PBE run on half-Heusler TiCoSb (space group F-43m), +2.4% biaxial strain in the (111) plane finished: energy difference ΔE with respect to the unstrained lattice = 14.02 meV atom⁻¹, ⟨σ∥⟩ (tension positive) = 5.507 GPa
GW (G0W0@PBE) run on MgBi2TiO6 (space group R-3), (0001)-plane biaxial strain: +3% finished: calculated direct band gap = 3.859 eV
SevenNet-0 (machine-learned potential) run on fcc Ni, (001)-plane biaxial strain: +0.75% finished: volume = 10.8 Å³ per atom [experiment: unstrained Ni (Fm-3m): volume 10.94 Å³/atom (diffraction)]
LAK run on HfGeO4 (space group P-4m2) (remark: doubtful) finished: mh* (harmonic average over directions) = 1.706 m₀
PBEsol run on Sr2BiTaO6 (space group Pmm2) finished: unit cell dimension a = 3.964 Å, unit-cell parameter b = 7.806 Å, unit cell dimension c = 5.378 Å, theoretical density = 6.597 g/cm³, ⟨dNN⟩ = 2.084 Å, shortest O–neighbor distance in the first coordination shell = 1.850 Å
PBE run on HfZrO4 (space group Pmmn), (001)-plane biaxial strain: +0.8% finished: electron effective mass = 0.94 m₀
PBEsol run on Mg2CdZnO4 (space group P4mm), uniaxial strain ε = -0.8% along [110] finished: energy difference ΔE with respect to the unstrained lattice = 0.380 meV atom⁻¹, axial stress under uniaxial loading (tensile positive) = -1.342 GPa
PBEsol run on RbKNb2O6 (space group P4/mmm) finished: elastic stiffness coefficient c33 = 407.2 GPa, elastic stiffness coefficient c44 = 98.67 GPa, νH = 0.236, vL (polycrystal) = 8.172 km/s, aggregate shear-wave velocity VS = 4.803 km/s, elastic Debye temperature θD = 676.5 K
PBEsol run on Mn2SeTe (space group Cm), (010)-plane biaxial strain: +2% finished: volume = 25.9 Å³ per atom
MACE-MPA-0 (machine-learned potential) run on In2AlP2As (space group Imm2), uniaxial strain ε = -2% along [010] finished: volume = 25.2 Å³ per atom
PET-OMat-S (machine-learned potential) run on YAg2P2 (space group I4/mmm) finished: volume = 18.9 Å³ per atom
HSE06 run on ZrCl4 (space group P2/c), shear strain of +1.2% between the [001] and [010] directions finished: calculated Eg = 4.84 eV